First-principles data

IrAgCu2 (P4/mmm) (at 10 GPa) was studied in DFT-HSE06, where its density of states within about 0.2 eV of the Fermi energy equals 0.571 states/eV per atom and its mean Fermi speed equals 5.209 10⁵ m/s. rhombohedral ordered Cd0.6Mg0.4Se (#160) (applied [1-100]–[11-20] shear of +3.6%) was studied in DFT-HSE06, where its calculated lowest direct band-gap energy E_dir equals 1.854 eV, its strain energy equals 2.189 meV atom⁻¹ and its shear stress component equals 0.697 GPa. Cs2K2ZnP2 (R-3m) was studied in DFT (LDA), where its calculated E_g equals 0.66 eV. Within TM, tetragonal AuNi2Zn (#119) is found to have a density of states within about 0.2 eV of the Fermi energy of 1.063 states/eV per atom and a mean Fermi speed of 2.383 10⁵ m/s. tetragonal InGa2Al2P5 (#119) was studied in DFT-HSE06, where its calculated lowest direct band-gap energy E_dir equals 2.053 eV. monoclinic B4N3P (#8) was studied in PET-MAD-S 1.6 (machine-learned potential), where its shear modulus (VRH average) equals 251.0 GPa, its Young's modulus (Voigt–Reuss–Hill average) equals 576.9 GPa, its Poisson's ratio (Voigt–Reuss–Hill average) equals 0.149, its H_V (empirical estimate) equals 37.90 GPa, its aggregate compressional wave velocity V_P equals 13.56 km s⁻¹ and its polycrystalline transverse sound velocity equals 8.706 km s⁻¹. Cd3Zn2Se2Te3 (Imm2) (-2% biaxial strain in the (010) plane) was studied in DFT (LDA), where its strain energy equals 6.115 meV atom⁻¹ and its average in-plane stress (tensile positive) equals -1.716 GPa. Within PET-OMAD-S (machine-learned potential), tetragonal NbAs (#109) is found to have an elastic stiffness constant C44 of 76.58 GPa, a Poisson's ratio (Voigt–Reuss–Hill average) of 0.291, an aggregate compressional wave velocity V_P of 5.617 km s⁻¹, a polycrystalline transverse sound velocity of 3.052 km s⁻¹ and an elastic-constant Debye temperature T_D of 392.7 K. Experimentally, it has a Debye temperature of 450 K (Weyl semimetal phase, single crystal, calorimetric, thermal relaxation calorimetry). rhombohedral LiScSn2O6 (#146) was studied in MGGAC (remark: doubtful), where its hole conductivity effective mass (directional harmonic mean) equals 3.611 m_0. Within DFT (LDA), Li2SrSnSe4 (I-42m) is found to have a formation energy from the elements of -1.16 eV atom⁻¹. Within DFT-PBEsol, rhombohedral TaHfC2 (#160) is found to have an average volume per atom of 11.8 Å³ per atom. Within DFT (LDA), monoclinic InGa2Te2Se (#8) ((001) plane strained biaxially by +3%) is found to have a calculated lowest direct band-gap energy E_dir of 0.857 eV. CuPt-ordered GaP0.5As0.5 (#160) ((0001)-plane biaxial strain: +1%, cell clamped out of plane) was studied in DFT-HSE06, where its calculated lowest direct band-gap energy E_dir equals 1.747 eV. In experiments on GaP0.5As0.5 (alloy, F-43m), the smallest direct gap is 2.04 eV (polycrystal, 1e+17 carriers per cm³, 300 K, electroreflectance). hexagonal InCu3 (#187) was studied in mBEEF, where its mean Fermi speed equals 9.298 10⁵ m/s. Within HISS, ferroelectric LiNbO3 (applied [0001]–[1-100] shear of +3.6%) is found to have a calculated E_g of 5.76 eV. In the lab, unstrained LiNbO3 (R3c) shows an optical gap of 3.9 eV (single crystal). Within DFT-PBEsol, half-Heusler TiIrAs is found to have a formation energy from the elements of -0.82 eV atom⁻¹. rhombohedral ordered Cd0.25Zn0.75Te (#160) (+4.5% [11-20] uniaxial strain) was studied in AM05, where its calculated lowest direct band-gap energy E_dir equals 0.796 eV. Within DFT-HSE06, K3O4F (I4/mmm) is found to have a density of states within about 0.2 eV of the Fermi energy of 0.912 states/eV per atom. Heusler MnCo2Ge ((001) plane strained biaxially by -1.5%) was studied in DFT-HSE06, where its calculated E_g equals 0.00 eV. In experiments on unstrained MnCo2Ge (L21 Heusler, Fm-3m), the band gap is 0 eV (metallic, no gap). TaTi3C4 (Pm-3m) was studied in MACE-MPA-0 (machine-learned potential), where its average volume per atom equals 10.4 Å³ per atom. orthorhombic InAl2N3 (#44) ((001)-plane biaxial strain: +3.6%, cell clamped out of plane) was studied in DFT-r2SCAN, where its ⟨d_NN⟩ equals 1.972 angstrom, its shortest Al–X distance (X in the first shell) equals 1.929 angstrom and its distance from aluminum to the furthest atom in its first coordination sphere equals 1.966 angstrom. Within HSE06+BSE, Ba2ZrSnO6 (I4/m) is found to have an E_b^exc of the direct-exciton ground state of 0.594 eV and a refractive index at 589 nm including excitonic effects of 2.100. Within MACE-MPA-0 (machine-learned potential), tetragonal Cd2SnSiP4 (#121) is found to have a K_0 of 69 GPa. Within DFT-HSE06, tetragonal LaCo2Al2B (#123) is found to have a calculated E_g of 0.00 eV.